Computed values

Compound & Symmetry & Case & measured & Functional & Remark & Result \\
\hline
monoclinic SrPtRh2O6 & C2/m, no. 12 & - & - & DFT-r2SCAN & - & computed minimum direct band gap 1.89 eV \\
tetragonal Cu3Ga4Al & P4/mmm, no. 123 & - & - & r²SCAN+rVV10 & - & density 7.12 g/cm^3; formation energy ΔEcp relative to the most competing phases 30 meV per atom; cohesive energy Ec 3.64 eV atom⁻¹; density of states at the Fermi energy 0.27 per eV per atom \\
tetragonal LiTaWO6 & P-42_1m, no. 113 & - & - & DFT-r2SCAN & - & net spin moment 0.0 μ_B/atom \\
trigonal LiSmCu2P2 & P-3m1, no. 164 & - & - & DFT-r2SCAN & - & E_form -0.9 eV atom⁻¹ \\
rhombohedral NaAg(NO3)2 & R-3, no. 148 & - & - & DFT-HSE06 & - & computed minimum direct band gap 3.98 eV \\
monoclinic Cs2SiTe4 & C2/m, no. 12 & - & - & r²SCAN+rVV10 & - & V/N 43 Å³ per atom \\
rhombohedral Sr3B2Se6 & R-3c, no. 167 & - & - & r²SCAN+rVV10 with independent particles and HSE06's gap, at long wavelengths & - & IPA birefringence Δn(0) in the static limit 0.362; long-wavelength refractive index (IPA) 2.25 \\
monoclinic BaBiO3 & C2/m, no. 12 & - & highest zone-centre phonon 570 cm⁻¹ (monoclinic distorted perovskite, Raman scattering) & DFT-r2SCAN & without LO-TO splitting & top zone-centre optical mode 516 cm-1 \\
monoclinic Hg3HfCl6 & C2/m, no. 12 & - & - & HSE06+D3 & - & computed minimum direct band gap 3.11 eV; density 6.27 g/cm^3; formation energy ΔEcp relative to the most competing phases -14 meV per atom \\
trigonal Sc2NF2 & P-3m1, no. 164 & wavelength: 633, thickness: 10 & - & PBE, for the best-conducting or the mean polarisation & - & energy ħω_pl of the lowest plasma resonance (highest-conductivity or mean polarisation) 2.05 eV; ħω at interband Im ε = 1 (best-conducting or mean polarization) 2.22 eV \\
orthorhombic CsBiTa2O7 & Pmc2_1, no. 26 & - & - & DFT-r2SCAN & - & E_form -2.6 eV atom⁻¹ \\
monoclinic Na3La3Sn2Se8 & C2, no. 5 & - & - & DFT-HSE06 & - & E_form -1.6 eV atom⁻¹ \\
hexagonal ScAuSi & P-6m2, no. 187 & - & - & DFT-r2SCAN & - & −ε′/ε″ (633 nm) 0.00; reflectivity R(λ = 633 nm) 51 %; visible light transmittance of a film 10 nm thick 25 %; ΔR between polarizations at 633 nm 24 points; mean interband contribution to Im ε between 800 and 2500 nm 20.6; ⟨σ_abs⟩/V over the 700–1350 nm band for a small sphere in H₂O 3.0 μm² per μm³ \\
trigonal Li2SiF6 & P312, no. 149 & - & - & DFT-r2SCAN & - & computed band gap 9.5 eV \\
triclinic Nb2OS5 & P-1, no. 2 & - & - & r²SCAN+rVV10 & - & computed minimum direct band gap 1.16 eV \\
BaPtIn3 & I4mm & - & - & DFT-r2SCAN & - & E_form -0.7 eV atom⁻¹ \\
tetragonal Na5LuMo4O16 & I4_1/a, no. 88 & - & - & DFT-r2SCAN & - & electronic part of the relative permittivity (εel) 3.17; minimum optical phonon frequency at q = 0 68 cm-1; highest Γ-point phonon frequency including LO–TO splitting 950 cm-1 \\
CsLuZnTe3 & Cmcm & - & - & r²SCAN+rVV10 & - & E_form -1.3 eV atom⁻¹ \\
hexagonal NaAu & P6_3/mmc, no. 194 & - & - & DFT-PBEsol & - & E_form -0.3 eV atom⁻¹ \\
Sr6GaGe & R-3 & - & - & DFT-r2SCAN & - & net spin moment 0.0 μ_B/atom \\
rhombohedral TaNCl & R-3m, no. 166 & - & - & r²SCAN+rVV10 & - & density 7.96 g/cm^3; cohesive energy Ec 6.18 eV atom⁻¹; density of states at the Fermi energy 0.276 per eV per atom \\
tetragonal KRu2P2 & I4/mmm, no. 139 & - & - & DFT-r2SCAN & - & density 4.98 g/cm^3; formation energy ΔEcp relative to the most competing phases -82 meV per atom; cohesive energy Ec 4.78 eV atom⁻¹; density of states at the Fermi energy 0.43 per eV per atom \\
Ba2ZrTeO6 & R3m & - & - & DFT-r2SCAN & - & E_form -2.7 eV atom⁻¹ \\
defect wurtzite C2HN3 & - & - & - & DFT-r2SCAN & - & εs 7 \\